Simulation summary

With GGA-PBEsol, we obtain for TiNiGe [Pnma] an average volume per atom of 13.5 Å^3/atom.

Calculations on ZnO [F-43m] with GGA-PBEsol yield an average volume per atom of 11.8 Å^3/atom. When ZnO (P63mc) is measured, the volume is 11.90 Å³/atom (298 K, diffraction).

With GGA-PBE, we obtain for CsCl-type CsH(110) (slab thickness = 5.4 Å) a surface energy γ of 0.14 J m⁻².

With SevenNet-0 (machine-learned potential), we obtain for tetragonal CaWO<sub>4</sub> [I4<sub>1</sub>/amd] an average volume per atom of 15.8 Å^3/atom. As measured, CaWO4 (I41/a) has a volume of 13.03 Å³/atom (diffraction).

Calculations on rhombohedral InGa<sub>3</sub>SbP<sub>3</sub> [R3m] with GGA-PBE yield a polycrystalline longitudinal sound velocity of 4.897 km s⁻¹, a transverse acoustic velocity v<sub>T</sub> in polycrystalline form of 2.835 km s⁻¹ and a θ<sub>D</sub> from elastic constants of 323.3 K.

Calculations on monoclinic KEuAu<sub>2</sub>Al<sub>2</sub> [Cm] with GGA-PBE yield an average volume per atom of 24.3 Å^3/atom.

With DFT-LDA, we obtain for V<sub>O</sub><sup>0</sup> (next to 2 Ge and 1 Si) in orthorhombic GeSiO<sub>4</sub> [Cmmm] (supercell size: 24 atoms, reference: pure elements) (remark: doubtful: it includes the strain energy of another functional's geometry) a formation energy of 5.01 eV.

Calculations on V<sub>Si</sub><sup>0</sup> in rhombohedral Ge<sub>7</sub>Si [R3] (32-atom supercell, Ge-rich conditions) with r2SCAN meta-GGA (remark: doubtful: it includes the strain energy of another functional's geometry) yield a formation energy of 2.61 eV.

With r2SCAN meta-GGA, we obtain for hexagonal SiSn(10-10) [P6<sub>3</sub>mc] (d<sub>slab</sub> = 11.0 Å, hydrogen termination) a film thickness t between the outermost non-hydrogen atom centers of 8.484 angstrom and a closest contact distance among atoms other than hydrogen of 2.588 angstrom.

Calculations on rhombohedral Ba<sub>3</sub>As<sub>2</sub>O<sub>8</sub> [R-3m] with GGA-PBE yield a calculated band gap of 4.23 eV.

Calculations on trigonal Cd<sub>2</sub>Hg<sub>2</sub>S<sub>3</sub>Se(11-20) [P3m1] (slab thickness = 4.3 Å) with CHGNet 0.3.0 (machine-learned potential) yield a surface energy γ of 0.10 J m⁻².

With WC, we obtain for LiAlO2 [P41212] (remark: doubtful: it includes the strain energy of another functional's geometry) a heat of formation of -2.73 eV per atom. As measured, it has a formation enthalpy of -1190 kJ/mol, or -3.08 eV/atom (298 K, Kubaschewski's thermochemical tables).

Calculations on tetragonal Sr<sub>2</sub>HfTiO<sub>6</sub>(100) [I4/m] (slab thickness = 11.3 Å) with GGA-PBE yield an ionization potential (IP) of 6.10 eV.

With DFT-LDA, we obtain for hexagonal NaHg<sub>2</sub>(10-10) [P6/mmm] (slab thickness = 17.9 Å) a mean density of states in a window of roughly ±0.2 eV centred on E<sub>F</sub> of 0.387 states/eV per atom.

With GGA-PBE, we obtain for trigonal CdZn<sub>3</sub>O<sub>4</sub> [P3m1] a calculated largest energy gap near the Fermi level of 0.200 eV and a calculated HOMO-LUMO gap of 0.200 eV. When CdZn3O4 (alloy, P63mc) is measured, the band gap is 2.46 eV (film, near-band-edge luminescence).

Calculations on orthorhombic HfPtSi(010) [Pnma] (slab thickness = 7.7 Å) with GGA-PBEsol yield an average nearest-neighbor distance of 2.514 angstrom, a film thickness measured between the outermost atomic centers of 6.231 angstrom and a smallest interatomic separation of 2.359 angstrom.

With GGA-PBEsol, we obtain for N<sub>i</sub><sup>0</sup> in monoclinic ScIn<sub>3</sub>Al<sub>2</sub>N<sub>6</sub> [Cm] (36-atom host supercell) a max. displacement of host atoms of 0.501 angstrom.

With r2SCAN meta-GGA, we obtain for In3P2As [Pmm2] a lattice parameter a of 4.224 angstrom, a unit cell dimension b of 12.67 angstrom and a lattice parameter c of 5.966 angstrom.

With GGA-PBE, we obtain for trigonal Mg<sub>2</sub>ZnCd<sub>3</sub>SSe<sub>5</sub> [P3m1] a CBM effective mass of 0.13 m_0.

With revPBE, we obtain for chalcopyrite CuInS<sub>2</sub>(110) [I-42d] (slab thickness = 7.9 Å) an electron affinity χ of 4.31 eV. When CuInS2 (chalcopyrite, I-42d) is measured, the electron affinity is 4.04 eV.

With GGA-PBEsol, we obtain for Ta<sub>Nb</sub> in tetragonal NbWC [P4/nmm] (site fraction 1/8) a mean density of states in a window of roughly ±0.4 eV centred on E<sub>F</sub> of 0.494 states/eV per atom.

With GGA-PBE, we obtain for a (11-20) slab of LaLuO<sub>3</sub> (thickness ≈ 8 Å, indices referred to the ordered cell, Sc substituted for the outermost La) an electron affinity χ of 2.25 eV.

With GGA-PBEsol, we obtain for Te substituting for I in matlockite-type BaFI [P4/nmm] (1 in 8) (remark: doubtful: it includes the strain energy of another functional's geometry) a substitution energy E<sub>sub</sub> of 2.69 eV.

Calculations on the (11-20) surface of Na2PtC2 [P-3m1] (9.1 Å film) with DFT-LDA yield an electron affinity χ of 3.58 eV.